Within r2SCAN, tetragonal Fe6Si2N (I4/mmm) is found to have a volume of 11 Å³/atom.
orthorhombic Mg2Zn2InNS4 (Pca2_1) was studied in r2SCAN, where its volume equals 20 Å³/atom.
alpha-quartz silicon dioxide was studied in r2SCAN, where its volume equals 13 Å³/atom. Experimentally, it has a volume of 12.58 Å³/atom (298 K, diffraction).
Within r2SCAN+rVV10, wurtzite cadmium sulphide is found to have a volume of 25 Å³/atom. In experiments on it, the volume is 25.12 Å³/atom (diffraction).
tetragonal Ni3CuBe2Zn (I4mm) was studied in r2SCAN, where its volume equals 10 Å³/atom.
cubic Hf7SiO16 (F-43m) was studied in r2SCAN, where its volume equals 11 Å³/atom.
HoNi4Al (Cmmm) was studied in r2SCAN, where its volume equals 14 Å³/atom.
Within r2SCAN, tetragonal ScZrTiRu3 (P4mm) is found to have a volume of 16 Å³/atom.
Within r2SCAN, hexagonal Ti6Ga3C2 (P6_3/mcm) is found to have a volume of 15 Å³/atom.
Within r2SCAN+rVV10, η-manganese(II) nitride (I4/mmm) is found to have a volume of 10 Å³/atom.
Within r2SCAN, Sc3AlO2 (P63/mmc) is found to have a volume of 14 Å³/atom.
Within r2SCAN+rVV10, trigonal TeO3 (tellurium trioxide) (P321) is found to have a volume of 11 Å³/atom. When TeO3 (R-3c) is measured, the volume is 11.27 Å³/atom (diffraction).
Within r2SCAN, trigonal Ca2Bi2O7 (P3_121) is found to have a volume of 14 Å³/atom.
Within r2SCAN, Ta4CN3 (P-6m2) is found to have a volume of 11 Å³/atom.
palmierite-type Ba3Nb2O8 (R-3m) was studied in r2SCAN, where its volume equals 17 Å³/atom. When it is measured, the volume is 17.29 Å³/atom (diffraction).
Within r2SCAN, tetragonal HfRuRh2In2 (P4mm) is found to have a volume of 17 Å³/atom.